Mg3Zn5S5Te3 in P3m1, #156 by PBEsol => atomic volume 23.7 Å³ per atom
β-Ga2Se3 in Cc by PBEsol (remark: without LO-TO splitting) => maximum zone-center phonon frequency (no LO-TO splitting) 282 cm^-1
BaFCl in P4/nmm, on the lattice of EuFCl by HSE06 => computed minimum direct band gap 6.468 eV
In2Al3As3P2 in R3m, #160 by HSE06 => computed band-gap energy 2.17 eV
B5N4Sb in I-4, #82 by HSE12s => computed minimum direct band gap 3.994 eV
AlSnO3 in P-31m by r2SCAN => atomic volume 13.8 Å³ per atom
Na2TiCrS4 in P2/m, #10 by r2SCAN (remark: without LO-TO splitting) => maximum zone-center phonon frequency (no LO-TO splitting) 341 cm^-1
Ti2Ta2N3 in I4/mmm, #139 by r2SCAN => intrinsic resistivity at 300 K 42.3 μΩ cm
CsScC2S6 in R-3, #148 by PET-OMat-S (machine-learned potential) => isotropic shear modulus μ (Hill approximation) 7.96 GPa, VRH-averaged elastic modulus E 21.21 GPa, C11 42.21 GPa, C12 13.06 GPa, C13 14.53 GPa, C33 25.96 GPa
NiB in P63/mmc, #194 by HSE06 => computed band-gap energy 0.00 eV; vs lab value: NiB (Cmcm): band gap = 0 eV (metallic, no gap)
HfSi2Ge3N8 in C2/m by r2SCAN => CBM effective mass 0.27 m0
1T-HfSe2, [1-100] axis strained uniaxially by -1.6% by PET-MAD-S 1.6+D3(BJ) (machine-learned potential) => total energy per atom referenced to zero strain 2.343 meV/atom, σ_uniaxial (tensile > 0) -1.864 GPa
CsMgBr3 in P63/mmc by PET-OMat-S (machine-learned potential) (remark: without LO-TO splitting) => maximum zone-center phonon frequency (no LO-TO splitting) 309 cm^-1
Ge in I4/mmm, #139 by PBEsol => atomic volume 24.2 Å³ per atom; vs lab value: Ge (Fd-3m): volume = 22.64 Å³/atom (298 K, diffraction)
Ba2Mg2SeS3 in Pmm2 by DD-r²SCANH => computed band-gap energy 3.78 eV
Ga3P2As in C222, #21 by OFR2 (remark: doubtful: it includes the strain energy of another functional's geometry) => formation energy -0.44 eV atom⁻¹